Simulation summary

Bi3SbTe2Se4 (R3m) was studied in r2SCAN+rVV10, where its formation enthalpy equals -0.31 eV atom⁻¹. Within r2SCAN, hexagonal RbHgF3 (P63/mmc) is found to have a formation enthalpy of -2.15 eV atom⁻¹. triclinic VTe4I (P-1) was studied in r2SCAN+D4, where its formation enthalpy equals -0.25 eV atom⁻¹. Within r2SCAN, monoclinic Sn2SiSe4 (Pc) is found to have a formation enthalpy of -0.45 eV atom⁻¹. Within HSE06+D3, monoclinic KC2N3 (P2/c) is found to have a formation enthalpy of -0.25 eV atom⁻¹. Within r2SCAN+rVV10, Tl4PbTe3 (I4/mcm) is found to have a formation enthalpy of -0.40 eV atom⁻¹. hexagonal MgZnAl (P-62m) was studied in r2SCAN, where its formation enthalpy equals 0.00 eV atom⁻¹. tetragonal ThTcPO (P4/nmm) was studied in r2SCAN, where its formation enthalpy equals -2.20 eV atom⁻¹. In experiments on CdF2 (Fm-3m), the formation enthalpy is -700 kJ/mol (298 K, thermochemical tables). Within r2SCAN+rVV10, cubic CdF2 is found to have a formation enthalpy of -2.53 eV atom⁻¹. tetragonal Cl2O (I41/amd) was studied in vdW-DF3-opt2, where its formation enthalpy equals 0.03 eV atom⁻¹. When TiSe (phase not stated) is measured, the formation enthalpy is -222 kJ/mol (298.15 K, provisional value, uncertainty 42 kJ/mol, phase homogeneity range uncertain, calorimetry). Within PBEsol, hexagonal TiSe (P63/mmc) is found to have a formation enthalpy of -1.20 eV atom⁻¹. cubic CuSb2 (Pa-3) was studied in PBEsol, where its formation enthalpy equals 0.05 eV atom⁻¹. rhombohedral Ca2PI (R-3m) was studied in r2SCAN, where its formation enthalpy equals -1.64 eV atom⁻¹. hexagonal RbZnSF (P63mc) was studied in r2SCAN, where its formation enthalpy equals -1.89 eV atom⁻¹. Within r2SCAN+rVV10, orthorhombic RbPt (Cmcm) is found to have a formation enthalpy of 0.01 eV atom⁻¹. Within PBEsol, BaSrNCl (P21/m) is found to have a formation enthalpy of -1.47 eV atom⁻¹.